* cubic perovskite SrTiO3: PBEsol CBM effective mass 0.54 m0 [measured: electron mass 1.8 mₑ (roughly, a density-of-states mass, at light doping, below 9 K, from the electronic specific heat, on Nb-doped single crystals)]
* ZnHgS2 [P3m1]: LDA (remark: doubtful: the gap is so narrow that the bands may be inverted) CBM effective mass 0.05 m0
* HfZrTi2W8 [P3m1], (0001) plane strained biaxially by -2.4%: PET-MAD-S 1.6 (machine-learned potential) E_strained − E_unstrained 23.24 meV/atom, mean in-plane stress σ∥ (positive = tensile) -9.165 GPa
* 4H-SiC [P63mc], (0001) plane strained biaxially by +2.25%: vdW-DF-C09 average volume per atom 11.0 Å³ per atom [measured: unstrained SiC (R3m): volume 10.33 Å³/atom (diffraction)]
* FeB [Pnma], +1% uniaxial strain along [001]: PBE N(E) within ~0.2 eV of EF 0.784 states/eV per atom, spin polarisation of the electronic states near the Fermi level -75.39 %, max. atomic spin moment ms 1.190 μ_B [measured: unstrained FeB (Pnma): ordered moment 1.1 μB (for Fe, 4 K, magnetisation)]
* ordered Ge0.25Si0.75O2 [Pmmm]: SevenNet-l3i5 (machine-learned potential) (remark: without LO-TO splitting) ω_max(Γ) 901 cm⁻¹
* Nd2ZnTiO6 [P4/mmm], at p = 10 GPa: PBEsol a-axis length 3.788 angstrom, c lattice constant 7.736 angstrom, ρ 7.444 g/cc, average distance from each atom to its closest neighbor 2.028 angstrom, shortest Zn–neighbor distance in the first coordination shell 1.894 angstrom, distance from zinc to the furthest atom in its first coordination sphere 1.994 angstrom
* Pb5HgS6 [P-6m2]: WC (remark: doubtful: it includes the strain energy of another functional's geometry) enthalpy of formation -0.36 eV per atom
* rhombohedral WS2, at p = 0.5 GPa: optB88-vdW lowest optical phonon frequency at Γ (imaginary shown as negative) 287.3 cm⁻¹
* CaZn3O4 [Amm2]: WC (remark: doubtful: it includes the strain energy of another functional's geometry) enthalpy of formation -1.74 eV per atom
* MgZn3S2Se2 [P3m1], -2.25% uniaxial strain along [0001], other dimensions held: PBE average distance from each atom to its closest neighbor 2.406 angstrom, shortest Se–neighbor distance in the first coordination shell 2.443 angstrom, distance from selenium to the furthest atom in its first coordination sphere 2.498 angstrom
* SrLaInO4 [I4mm]: PBEsol theoretical direct band gap 3.649 eV
* In2GaP3 [Imm2], -0.8% strain applied along the [010] axis: PET-OMAD-S (machine-learned potential) lowest optical phonon frequency at Γ (imaginary shown as negative) 63.85 cm⁻¹
* Cd2V4O9F2 [Cm]: PBE+U max. atomic spin moment ms 1.110 μ_B
* HfZr2Ti2N5 [R3m]: PBEsol a-axis length 3.123 angstrom, c lattice constant 38.13 angstrom, ρ 8.144 g/cc, average distance from each atom to its closest neighbor 2.192 angstrom, shortest Ti–neighbor distance in the first coordination shell 2.135 angstrom, distance from titanium to the furthest atom in its first coordination sphere 2.179 angstrom
* Mn3O4 [Fd-3m]: r2SCAN N(E) within ~0.4 eV of EF 0.571 states/eV per atom, spin polarisation of the electronic states near the Fermi level 99.95 %, max. atomic spin moment ms 3.892 μ_B [measured: Mn3O4 (I41/amd): ordered moment 4.65 μB (for Mn, the largest, on the Mn²⁺ site, at 4.2 K, by neutron diffraction)]
* TaN [P-62m], +2% biaxial strain in the (0001) plane: r2SCAN (remark: doubtful) N(E) within ~0.2 eV of EF 0.088 states/eV per atom
* BiSb3Se2Te4, sheet, uniaxial strain of +0.8% in the sheet plane, transverse to the shortest primitive vector: PBEsol lateral strain ε_lat (in-plane) -0.170 %
* BaSrHfTiO6 [P4/nmm]: PBE average volume per atom 13.6 Å³ per atom
* Hf3NbN4 [Pm-3m]: PW91 N(E) within ~0.2 eV of EF 0.399 states/eV per atom
* C, sheet, +3% equibiaxial in-plane strain: rSCAN E_strained − E_unstrained 56.08 meV/atom, average in-plane stress (tensile positive) 11.40 N/m
* Mo3O [P-31c], at p = 1.5 GPa: PBEsol average volume per atom 13.0 Å³ per atom
* Bi4AsO4Br [C2/m], (001) plane strained biaxially by -1%: SevenNet-l3i5 (machine-learned potential) average volume per atom 20.1 Å³ per atom
* anatase TiO2 [I41/amd], (100) plane strained biaxially by -3%: HSEsol theoretical direct band gap 3.985 eV [measured: unstrained TiO2 (anatase, I41/amd): smallest direct gap 3.5 eV]